DFT results

HfTi2VO8, (001) film, about 10 Å thick (on the ordered crystal's own axes), with Se for the outermost O by DFT (PBEsol) => calculated band gap E_g 0.00 eV
Cd2TiO4 (P4322) by HSE06 hybrid DFT => calculated band gap E_g 3.39 eV
La2STe2 (Cmc2_1, orthorhombic) by HSE06 hybrid DFT => calculated band gap E_g 1.88 eV
ordered Sn0.25Si0.75 (Pmmn, orthorhombic), (100) face, slab thickness 10.1 Å, H-passivated by HSE06 hybrid DFT => calculated band gap E_g 1.70 eV
cubic BaTiO3 (Pm-3m) by HSE06 hybrid DFT => calculated band gap E_g 3.26 eV; vs experimental value: band gap 3.41 eV (thermal gap from high-temperature equilibrium conductivity (above 600 C), conductivity minimum vs PO2)
KMnTe2 (I-4m2, tetragonal), (100) face, 6.4 Å thick film by HSE06 hybrid DFT => calculated band gap E_g 0.00 eV
WReS4 (Pmmn, orthorhombic), atomically thin sheet, 2-layer by HSEsol => calculated band gap E_g 0.00 eV
Na3LiH4Se4 (P2, monoclinic) by B3PW91 => calculated band gap E_g 4.12 eV
BaSrRhGe (R3m, rhombohedral) by HSEsol+SOC => calculated band gap E_g 0.00 eV
RhNbO4 (P2/c), (001) surface, 12.8 Å film by r2SCAN+D3(BJ) => calculated band gap E_g 0.56 eV
SnMoS3Se (C2/m) by HSE06 hybrid DFT => calculated band gap E_g 0.00 eV
La2FeGe4 (Amm2, orthorhombic), (110) face, 7.6 Å thick film by HSE06 hybrid DFT => calculated band gap E_g 0.00 eV
HfB12 (Fm-3m, cubic), (001) face, 7.3 Å thick film by HSE06 hybrid DFT => calculated band gap E_g 0.00 eV
Gd4MnFe3Si4 (I-42m, tetragonal) by PBEsol+DMFT (remark: 4f levels left out) => calculated band gap E_g 0.00 eV
Mg3Sc4Cu (P4/mmm, tetragonal), (110) face, 4.6 Å thick film by HSE06 hybrid DFT => calculated band gap E_g 0.00 eV
Zr5RuCo4 (P4/mmm), (110) surface, 4.5 Å film by r2SCAN meta-GGA => calculated band gap E_g 0.00 eV
In3PAs2 (P-3m1, trigonal), (10-10) face, 13.7 Å thick film by optB86b-vdW => calculated band gap E_g 0.00 eV; vs experimental value: bulk In3PAs2 (alloy, F-43m): band gap 0.7 eV (0 K, transmission edge and photoluminescence)
YScN2 (I4_1/amd, tetragonal) by HSE06 hybrid DFT => calculated band gap E_g 1.00 eV
Pb2HfRuO6 (I4/m, tetragonal), (100) face, 11.3 Å thick film by HSE06 hybrid DFT (remark: doubtful: the cell may not be fully relaxed) => calculated band gap E_g 1.31 eV
TaNb2C3 (P4/nmm, tetragonal), (100) face, 4.7 Å thick film by HSE06 hybrid DFT => calculated band gap E_g 0.00 eV
Pt5Cu4 (I4/mmm, tetragonal), (110) face, 11.4 Å thick film by HSE06 hybrid DFT => calculated band gap E_g 0.00 eV
La2NiGaSi2 (Imm2, orthorhombic) by HSE06 hybrid DFT => calculated band gap E_g 0.00 eV
Ca2Nb2O7 (C2/m, monoclinic), (110) face, 5.5 Å thick film by r2SCAN+rVV10 => calculated band gap E_g 4.47 eV; vs experimental value: bulk Ca2Nb2O7 (phase not stated): band gap 4.3 eV (powder)
Ca2LaRh (Cmcm, orthorhombic), (110) face, 7.5 Å thick film by r2SCAN+SOC => calculated band gap E_g 0.00 eV